C26H12S8 in P-1 by rVV10 -> cell volume per atom 13 A^3/atom [lab value: volume = 12.85 Å³/atom (113 K, diffraction)]
CoNi2Ti in P4/mmm, no. 123, -2% (001) biaxial strain by SevenNet-l3i5 (machine-learned potential) -> cell volume per atom 11 A^3/atom
Ba2CdGa7 in P-4m2, no. 115 by DFT-PBEsol -> cell volume per atom 23 A^3/atom
O6Sn2TaZr in R3m, no. 160 by OFR2 -> cell volume per atom 14 A^3/atom
HfPtSe2Te2 in C2/m, no. 12 by rev-vdW-DF2 -> cell volume per atom 26 A^3/atom
orthorhombic Ba2In2O5 by PET-OMat-S (machine-learned potential) -> cell volume per atom 18 A^3/atom [lab value: volume = 16.97 Å³/atom (diffraction)]
BeHgMgS3 in Imm2, no. 44 by DFT-PBEsol -> cell volume per atom 20 A^3/atom
C28H14O6 in P21/c, no. 14, 8 GPa by r²SCAN+D3(BJ) -> cell volume per atom 8 A^3/atom [lab value: C28H14O6 (P21/c) at ambient pressure: volume = 10.24 Å³/atom (diffraction)]
CuMn2Ni2Pd in I4mm, no. 107 by DFT-PBEsol -> cell volume per atom 12 A^3/atom
As2GaIn3Sb2 in Pmm2, no. 25 by DFT (LDA) -> cell volume per atom 29 A^3/atom
S2Sc3Si in Immm, no. 71, -1% (001) biaxial strain by r²SCAN+D3(BJ) -> cell volume per atom 18 A^3/atom
CrFe3S4 in P-43m by DFT-PBEsol -> cell volume per atom 16 A^3/atom
Fe3MnNi8 in Fmmm, no. 69 by DFT-r2SCAN -> cell volume per atom 11 A^3/atom
C4HfSiZr2 in P3m1, no. 156, 2.5 GPa by DFT-PBEsol -> cell volume per atom 14 A^3/atom
C6H3Cl2NO2 in P21/m, no. 11 by rVV10 -> cell volume per atom 12 A^3/atom [lab value: volume = 13.26 Å³/atom (293 K, diffraction)]
Ba2Ru4As3P in Amm2 by DFT-PBEsol -> cell volume per atom 20 A^3/atom
CdGeP2 chalcopyrite by r²SCAN-L -> cell volume per atom 23 A^3/atom [lab value: volume = 22.15 Å³/atom (diffraction)]
GaInO4Zn in R3m, no. 160 by DFT-HSE06 -> cell volume per atom 12 A^3/atom
Ge7PbSeTe7 in Cm, no. 8 by PET-OMat-S (machine-learned potential) -> cell volume per atom 29 A^3/atom
F2H18N2PdSi6 in C2/m, no. 12 by rVV10 -> cell volume per atom 12 A^3/atom
AlFe2Ti in P4/mmm, no. 123, -0.75% (100) biaxial strain by PET-OMat-S (machine-learned potential) -> cell volume per atom 12 A^3/atom
CrMo8 in I4/mmm, no. 139 by DFT-PBEsol -> cell volume per atom 15 A^3/atom
Cd2SeTe3Zn2 in P3m1, no. 156 by DFT-PBEsol -> cell volume per atom 29 A^3/atom
Pd7Hg in Fm-3m by DFT-r2SCAN -> cell volume per atom 16 A^3/atom
HfPd6Sn in P4/mmm, no. 123 by PET-OMat-S (machine-learned potential) -> cell volume per atom 16 A^3/atom
Cu2Mo5 in C2/m, no. 12 by PET-OMat-S (machine-learned potential) -> cell volume per atom 15 A^3/atom
NiTi7 in Im-3m, no. 229 by MEAM (force field) -> cell volume per atom 17 A^3/atom
Cr2CuPt in P4/mmm, no. 123 by PET-OMat-S (machine-learned potential) -> cell volume per atom 13 A^3/atom
Al2InMgZn in I4mm, no. 107 by DFT-PBEsol -> cell volume per atom 20 A^3/atom
Y2Co5P2 in P4/mmm by DFT-r2SCAN (remark: doubtful) -> cell volume per atom 14 A^3/atom
BrCl3Sn in Pmn21, no. 31, 1 GPa by rev-vdW-DF2 -> cell volume per atom 30 A^3/atom
W3Ge in Pm-3n by DFT-HSE06 -> cell volume per atom 15 A^3/atom